{"compound": "chalcopyrite LiGaSe₂", "experimental value": "LiGaSe2 (Pna21): volume = 22.98 Å³/atom (diffraction)", "method": "DFT-HSE06", "atomic volume [Å³/atom]": 23.4}
{"compound": "Hg3SSe2", "space_group": "P3m1", "system": "-2.4% uniaxial strain along [11-20]", "method": "GAM", "lowest q = 0 optical phonon frequency ν_opt (minus sign if imaginary) [cm⁻¹]": 16.52}